When Ti5MoN6 (P-3m1) is calculated with GFN1-xTB (tight binding), the volume is 9.5 A^3/atom. When SrCa₅O₆ (No. 12) (biaxially strained by -1% in the (001) plane) is calculated with N12, the volume is 13.8 A^3/atom. When NaIn3 (I4/mmm) is calculated with AM05, the volume is 25.1 A^3/atom. When Ga2AlSb3 (F222) is calculated with BEEF-vdW, the volume is 24.7 A^3/atom. We ran vdW-DF-C09 on ZrSnPtSe6 (Cm) and found that its volume is 24.0 A^3/atom. We ran GGA-PBEsol on NiAg₃ (No. 123) and found that its volume is 15.0 A^3/atom. We ran Stillinger-Weber (force field) on CdZn₃Te₃S (No. 38) and found that its volume is 27.4 A^3/atom. When K₃H₂F (No. 164) is calculated with PBEsol+D3(BJ)-ATM, the volume is 19.5 A^3/atom. When ZrInAl₂ (No. 119) is calculated with SCAN, the volume is 18.8 A^3/atom. We ran r²SCAN+D3(BJ)-ATM on spinel zinc gallium oxide and found that its volume is 10.3 A^3/atom. We ran r²SCAN on hafnium orthosilicate (HfSiO₄) (No. 186) and found that its volume is 22.8 A^3/atom. When HfSiO4 (I41/amd) is measured, the volume is 10.73 Å³/atom (diffraction). We ran HSE on CrMo₃Ru₂ (No. 166) (biaxially strained by -1.2% in the (112̄0) plane) and found that its volume is 14.2 A^3/atom. When IrSi₂ (No. 64) is calculated with vdW-DF2, the volume is 16.3 A^3/atom. When RbY₂InS₄ (No. 187) is calculated with HSE, the volume is 26.5 A^3/atom. We ran GGA-PBEsol on Ti₃Pd (No. 63) and found that its volume is 15.8 A^3/atom. When HfTiN (No. 156) is calculated with HSE, the volume is 13.9 A^3/atom. We ran HSE03 on RhCd (P213) and found that its volume is 16.9 A^3/atom. When MgCdS₂ (No. 160) (uniaxial strain ε = -0.5% along [0001]) is calculated with WC, the volume is 24.0 A^3/atom. When ScTiB4 (P6/mmm) is calculated with PET-MAD-S 1.6 (machine-learned potential), the volume is 9.2 A^3/atom. When CdHfN₂ (No. 141) is calculated with PET-OMat-S (machine-learned potential), the volume is 12.9 A^3/atom. When ScAlSi (I41md) is calculated with vdW-DF-cx, the volume is 18.2 A^3/atom. When InGa₂N₃ (No. 44) is calculated with r²SCAN, the volume is 12.6 A^3/atom. We ran MACE-MPA-0 (machine-learned potential) on lutetium orthoaluminate (LuAlO₃) (No. 74) and found that its volume is 10.1 A^3/atom. We ran LDA on Ga₂Al₃Bi₅ (No. 119) and found that its volume is 31.1 A^3/atom.